{"formula": "ordered PbSnS1.5Se0.5", "sg": "Cm", "xc": "r2SCAN meta-GGA", "atomic volume [A^3/atom]": 26.8}
{"formula": "ordered LiHgTe0.5Se0.5", "sg": "C2/m", "xc": "r2SCAN+SOC", "atomic volume [A^3/atom]": 26.5}
{"formula": "LiCaN", "sg": "P42/mmc", "xc": "r2SCAN+rVV10", "atomic volume [A^3/atom]": 15.3}
{"formula": "Nb2GaC MAX phase", "sg": "P63/mmc", "xc": "HSE06 hybrid DFT", "atomic volume [A^3/atom]": 14.3}
{"formula": "InAlBP3", "sg": "Pmn21", "xc": "DFT-LDA", "atomic volume [A^3/atom]": 18.0}
{"formula": "LiCu2Si", "sg": "Fm-3m", "case": "at a pressure of 10 GPa", "xc": "r2SCAN meta-GGA", "atomic volume [A^3/atom]": 10.8, "experiment": "LiCu2Si (Fm-3m) at ambient pressure: volume = 12.04 Å³/atom (diffraction)"}
{"formula": "Al2NP", "sg": "P3m1", "case": "biaxially strained by +0.8% in the (11-20) plane", "xc": "HSEsol", "atomic volume [A^3/atom]": 14.9}
{"formula": "TaPd2", "sg": "Immm", "xc": "HSE06 hybrid DFT", "atomic volume [A^3/atom]": 15.5, "experiment": "volume = 15.36 Å³/atom (diffraction)"}
{"formula": "NiO2F2", "sg": "P-1", "case": "uniaxially strained by -2.4% along [010]", "xc": "rVV10", "atomic volume [A^3/atom]": 11.3}
{"formula": "Cd4Hg2S3TeSe2", "sg": "Cm", "xc": "r2SCAN meta-GGA", "atomic volume [A^3/atom]": 28.2}
{"formula": "ordered Sn0.125Ge0.125Si0.75", "sg": "Pmm2", "xc": "DFT-LDA", "atomic volume [A^3/atom]": 21.3}
{"formula": "AgCuSb", "sg": "P4/nmm", "xc": "DFT (PBEsol)", "atomic volume [A^3/atom]": 18.2}
{"formula": "Sn3C", "sg": "R-3m", "xc": "r2SCAN meta-GGA", "atomic volume [A^3/atom]": 21.2}
{"formula": "sinoite (disilicon dinitride oxide)", "case": "biaxially strained by +1.5% in the (001) plane", "xc": "r2SCAN meta-GGA", "atomic volume [A^3/atom]": 12.2, "experiment": "unstrained Si2N2O (Cmc21): volume = 11.70 Å³/atom (diffraction)"}
{"formula": "Mg2Pd3Sb", "sg": "P-3m1", "case": "biaxially strained by +1.2% in the (0001) plane", "xc": "DFT (PBEsol)", "atomic volume [A^3/atom]": 16.6}
{"formula": "Ba2Lu2O5", "sg": "P4/mmm", "xc": "r2SCAN-L", "atomic volume [A^3/atom]": 17.3}